Li2MnTeO6 (R3), spins up-up-down
functional: PBEsol
net moment: 0.1 μB per atom

BaCrPO6 (P312)
functional: WC
net moment: 0.1 μB per atom

V3S2Te4 (P3m1), spins alternating (11-20) planes
functional: v2-sregTM
net moment: 0.0 μB per atom

FeBiO4 (iron bismuth oxide) (I41/a), at 6 GPa
functional: PBEsol
net moment: 0.5 μB per atom

intermetallic VFeCoNi (Pmmm)
functional: MVS
remark: doubtful
net moment: 0.5 μB per atom

L10 FeNi (P4/mmm), +1.2% uniaxial strain along [001]
functional: r2SCAN
net moment: 1.7 μB per atom
observed: unstrained Fe0.5Ni0.5 (alloy, Fm-3m): saturation moment per atom 1.69 μB (experimental value quoted from Swartzendruber et al.)

intermetallic VCr2CoRh4 (I4/mmm), at 3 GPa
functional: PBEsol
remark: doubtful: the k-mesh, or the interpolation on it, may be too coarse
net moment: 0.2 μB per atom

BaSrZrMnO6 (F-43m), spins up-up-down
functional: HISS
net moment: 0.1 μB per atom

intermetallic Ti4NbCu3 (P4/mmm)
functional: PBEsol+SOC
net moment: 0.3 μB per atom

intermetallic MnNi5Cu2 (I4/mmm), at 12 GPa
functional: r²SCAN-L
net moment: 0.7 μB per atom

Ba7FeBi2O2 (barium iron bismuth oxide) (I4/mmm)
functional: PBEsol
remark: doubtful
net moment: 0.1 μB per atom

MnTe (P63/mmc)
functional: TM
remark: not the ground state
net moment: 2.1 μB per atom